Ti<sub>2</sub>CSi (Imm2, No. 44) was studied in r2SCAN (remark: doubtful: the cells may differ in a second way, such as a distortion that only some of them made, so their differences needn't come from the stated change), where its density of electronic states g(E) within roughly 0.2 eV on either side of the Fermi level equals 0.818 states/eV per atom, its average Fermi velocity equals 2.148 10⁵ m/s, its direction-averaged ω<sub>p</sub> equals 3.334 eV and its direction-averaged ρλ equals 11.67 10⁻¹⁶ Ω m².
Within MACE-MPA-0 (machine-learned potential), ZnAu<sub>2</sub>AlBa (I-4m2, No. 119) is found to have an incompressibility of 49 GPa.
La2Au (P-3m1) was studied in PBEsol, where its resistivity–mean free path product in the basal plane equals 17.45 10⁻¹⁶ Ω m², its out-of-plane (c-axis) ρλ product equals 12.28 10⁻¹⁶ Ω m², its ν (Hill average) equals 0.320, its longitudinal acoustic velocity (polycrystalline average) equals 2.409 km s⁻¹, its aggregate shear-wave velocity V<sub>S</sub> equals 1.239 km s⁻¹ and its elastic-constant Debye temperature T<sub>D</sub> equals 132.0 K.
Within HSEsol, ordered BaIn<sub>0.5</sub>Ga<sub>1.5</sub> (Cm, No. 8) is found to have an atomic volume of 26.4 A^3/atom.
Cs2K2OIBr (I4mm) (on the lattice of Cs2Rb2OIBr) was studied in GW (G₀W₀@PBEsol), where its computed min. direct gap equals 2.770 eV.
Within MS-PBEl, NiW<sub>2</sub> (I4/mcm, No. 140) is found to have a formation energy of 0.08 eV atom⁻¹.
Within r2SCAN, RhLaSi (P4/nmm, No. 129) is found to have an atomic volume of 22.0 A^3/atom.
Within PET-OMAD-S (machine-learned potential), HfNb3CN3 (Pm-3m) (remark: without LO-TO splitting) is found to have a highest Γ-point phonon frequency of 544 cm-1.
Within r2SCAN, NaF<sub>2</sub> (C2/m, No. 12) is found to have a minimum optical phonon frequency ω<sub>min</sub> at the Γ point (imaginary modes negative) of 119.2 cm-1, an orientationally averaged electronic relative permittivity ε<sub>r</sub>,∞ of 3.697 and a mean long-wavelength refractive index of 1.923.
GaCdZr<sub>4</sub> (I422, No. 97) (under uniaxial strain of -2% in the [110] direction) was studied in r2SCAN (remark: without LO-TO splitting), where its highest Γ-point phonon frequency equals 233 cm-1.
Within SCAN+rVV10, PbGe4SiN8 (R3m) is found to have a formation energy of 0.06 eV atom⁻¹.
α-PbO2-type SnO2 (Pbcn) (+3.6% shear strain between [010] and [100]) was studied in r2SCAN, where its ε<sub>s</sub> equals 11.8. In experiments on unstrained SnO2 (P42/mnm), the static permittivity is 12.6.
Within HSE06, Ca3CdO4 (Pmmm) is found to have a computed min. direct gap of 4.231 eV.
Within r²SCAN+D3(BJ)-ATM, ZrLi<sub>2</sub>K<sub>2</sub>Se<sub>4</sub> (C222, No. 21) is found to have an orientationally averaged electronic relative permittivity ε<sub>r</sub>,∞ of 3.838 and a mean long-wavelength refractive index of 1.959.
Within r²SCAN+D3(BJ), ZrHf<sub>2</sub>Te<sub>5</sub>Se (Cm, No. 8) is found to have a formation energy of -1.10 eV atom⁻¹.
Within PBEsol, HfSiP2 (Pm) is found to have a density of 6.929 g/cm³, an average nearest-neighbor distance ⟨d<sub>NN</sub>⟩ of 2.355 Å, a cell parameter a of 3.620 Å, a b-axis lattice constant of 3.605 Å, a lattice parameter c of 5.251 Å and a β angle of the conventional unit cell of 110.1 °.
ordered YTiSi<sub>0.5</sub>Ge<sub>0.5</sub> (Imma, No. 74) was studied in LDA (remark: doubtful: it includes the strain energy of another functional's geometry), where its ΔH<sub>mix</sub> relative to YTiGe (P4/nmm) and YTiSi (P4/nmm) equals -0.082 meV per atom.
Within r2SCAN, In<sub>2</sub>Si<sub>2</sub>S<sub>3</sub>O<sub>3</sub> (P1, No. 1) is found to have a density of 4.146 g/cm³, an average nearest-neighbor distance ⟨d<sub>NN</sub>⟩ of 1.912 Å, a cell parameter a of 5.553 Å, a b-axis lattice constant of 5.710 Å, a lattice parameter c of 6.149 Å and an average In-site bond length (3 nearest neighbors) of 2.247 Å.
Ga<sub>2</sub>Rh<sub>3</sub>Nb (P4/mmm, No. 123) was studied in PBEsol, where its elastic tensor component C<sub>33</sub> equals 342.2 GPa, its elastic tensor component C<sub>44</sub> equals 120.1 GPa, its ν (Hill average) equals 0.303, its longitudinal acoustic velocity (polycrystalline average) equals 5.858 km s⁻¹, its aggregate shear-wave velocity V<sub>S</sub> equals 3.112 km s⁻¹ and its elastic-constant Debye temperature T<sub>D</sub> equals 429.3 K.
ordered EuRh<sub>2</sub>As<sub>0.5</sub>P<sub>1.5</sub> (Amm2, No. 38) was studied in HSE06 (remark: doubtful: the cell isn't fully relaxed), where its density of electronic states g(E) within roughly 0.2 eV on either side of the Fermi level equals 0.381 states/eV per atom, its near-E<sub>F</sub> spin polarization equals 22.14 % and its maximum atom-resolved spin moment equals 6.889 μ_B.
cadmium monosulfide (R3m, No. 160) was studied in r2SCAN, where its atomic volume equals 25.4 A^3/atom. Measurements on CdS (F-43m) find a volume of 24.81 Å³/atom (diffraction).
Within HSE06, Ca<sub>6</sub>S<sub>5</sub>Te (C2/m, No. 12) is found to have an atomic volume of 24.6 A^3/atom.
ordered In<sub>0.5</sub>Ga<sub>0.5</sub>N (R-3m, No. 166) ((10-10) plane strained biaxially by -0.8%) was studied in LAK, where its computed min. direct gap equals 1.508 eV. Experimentally, In0.5Ga0.5N (alloy, wurtzite, P63mc) has a band gap of 1.75 eV (film, 295 K, optical absorption).
Sn2Si7C (R3m) (-0.75% biaxial strain in the (0001) plane) was studied in MACE-MPA-0 (machine-learned potential), where its minimum optical phonon frequency ω<sub>min</sub> at the Γ point (imaginary modes negative) equals 45.58 cm-1.